Computed values

Ca2Ir2Ge (space group Immm, No. 71) by r2SCAN -> K_0 106 GPa
BaNb6S8 (space group R-3, No. 148) by PBE -> atomic volume 21 Å³/atom
Y2BeB3 (space group P6/mmm, No. 191) by r2SCAN -> atomic volume 13 Å³/atom
HfPdGa (space group P-62c, No. 190) by PBE -> calculated density 11.27 g/cm^3, signed distance to the hull of all other phases (positive above) -53 meV/atom, crystal binding energy relative to isolated atoms 4.96 eV/atom, density of states at the Fermi energy 0.38 per eV per atom
Zr2Fe3Al (space group P63/mmc) by r2SCAN -> calculated density 6.83 g/cm^3, signed distance to the hull of all other phases (positive above) -8 meV/atom, crystal binding energy relative to isolated atoms 5.14 eV/atom, density of states at the Fermi energy 0.57 per eV per atom
Hg2PdI6 (space group P-1, No. 2) by optB86b-vdW -> calculated density 6.33 g/cm^3
TaSbO3 (space group P-1, No. 2) by r2SCAN+D4 -> atomic volume 18 Å³/atom
Lu3O4F (space group R-3m, No. 166) by PBE -> ΔE_f -3.5 eV/atom
RbLiCu2S3 (space group Ama2, No. 40) by r2SCAN -> ΔE_f -0.8 eV/atom
Tl2Ba2CuO6 (space group I4/mmm) by r2SCAN -> maximum magnetic moment on an individual atom 0.46 μ_B, saturation magnetic polarisation J_s 0.00 T, unsigned degree of spin polarisation at E_F 0.0 %, lowest energy among non-FM spin configurations, referenced to FM -38 meV per magnetic atom
CsTa3O6(SeO3)2 (space group P-3m1, No. 164) by HSE06 -> total magnetic moment per atom 0.0 μB/atom
KMgInSb2 (space group Pmc2_1, No. 26) by HSE06 -> theoretical smallest valence-to-conduction band separation at the same k-point 0.60 eV
EuPSe3 (space group P21/c) by r2SCAN -> calculated density 5.26 g/cm^3, signed distance to the hull of all other phases (positive above) -107 meV/atom, crystal binding energy relative to isolated atoms 3.74 eV/atom
(PBr3)(POCl3) (space group P-1, No. 2) by r2SCAN+D4 -> calculated density 2.71 g/cm^3, signed distance to the hull of all other phases (positive above) 11 meV/atom
PbF3 (space group R-3, No. 148) by r2SCAN -> calculated density 7.92 g/cm^3, signed distance to the hull of all other phases (positive above) 29 meV/atom, crystal binding energy relative to isolated atoms 3.65 eV/atom
Mg3V2O6 (space group C2/m, No. 12) by r2SCAN+rVV10 -> calculated density 4.15 g/cm^3, crystal binding energy relative to isolated atoms 5.76 eV/atom
KSrBi (space group P4/nmm, No. 129) by r2SCAN+rVV10 -> calculated density 4.13 g/cm^3, crystal binding energy relative to isolated atoms 2.63 eV/atom
DyCo3B2 (space group P6/mmm) by PBE -> ΔE_f -0.5 eV/atom
Ti6Nb7Mo3Cu2 (space group P4mm, No. 99) by r2SCAN -> calculated density 7.59 g/cm^3, signed distance to the hull of all other phases (positive above) 51 meV/atom, crystal binding energy relative to isolated atoms 5.47 eV/atom, density of states at the Fermi energy 1.32 per eV per atom
Y2Ti2O5S2 (space group I4/mmm, No. 139) by r2SCAN+rVV10 -> atomic volume 15 Å³/atom
Na2CrCl4 (space group P2_1/c, No. 14) by r2SCAN+U -> maximum magnetic moment on an individual atom 3.46 μ_B, saturation magnetic polarisation J_s 0.00 T, lowest energy among non-FM spin configurations, referenced to FM -2 meV per magnetic atom
Y3Mn3Ga2Si (space group P-62m) by r2SCAN -> calculated density 5.49 g/cm^3, crystal binding energy relative to isolated atoms 4.14 eV/atom, density of states at the Fermi energy 0.413 per eV per atom
LiNi2OsO6 (space group Pmn2_1, No. 31) by r2SCAN -> maximum magnetic moment on an individual atom 1.46 μ_B, saturation magnetic polarisation J_s 0.12 T, unsigned degree of spin polarisation at E_F 98 %, lowest energy among non-FM spin configurations, referenced to FM -10.1 meV per magnetic atom
K2AgCoF6 (space group P-1, No. 2) by r2SCAN+U -> total magnetic moment per atom 0.0 μB/atom
CsScCl3 (space group P63/mmc) by r2SCAN -> ΔE_f -2.3 eV/atom
Na2WTcO6 (space group P2_1/m, No. 11) by r2SCAN+rVV10 -> calculated density 6.33 g/cm^3, signed distance to the hull of all other phases (positive above) 12 meV/atom, crystal binding energy relative to isolated atoms 5.59 eV/atom
CoMo2N3 (space group P-31m, No. 162) by r2SCAN -> maximum magnetic moment on an individual atom 2.25 μ_B, saturation magnetic polarisation J_s 0.00 T, unsigned degree of spin polarisation at E_F 0.0 %, lowest energy among non-FM spin configurations, referenced to FM -13 meV per magnetic atom
CuGaO3 (space group R-3, No. 148) by r2SCAN -> maximum magnetic moment on an individual atom 1.01 μ_B, saturation magnetic polarisation J_s 0.00 T, lowest energy among non-FM spin configurations, referenced to FM -8.6 meV per magnetic atom
CuNiCl3 (space group Cmcm, No. 63) by PBE -> calculated density 2.86 g/cm^3, signed distance to the hull of all other phases (positive above) 91 meV/atom, crystal binding energy relative to isolated atoms 3.01 eV/atom
BaCa(CO3)2 (space group C2, No. 5) by r2SCAN -> atomic volume 14 Å³/atom [measured: BaCa(CO3)2 (P21): volume 13.45 Å³/atom (diffraction)]
Pb2VTcO6 (space group P4/nbm, No. 125) by r2SCAN+U -> maximum magnetic moment on an individual atom 1.43 μ_B, saturation magnetic polarisation J_s 0.00 T, lowest energy among non-FM spin configurations, referenced to FM -175 meV per magnetic atom
Lu6O7S2 (space group P-3m1, No. 164) by HSE06 -> theoretical band gap 4.3 eV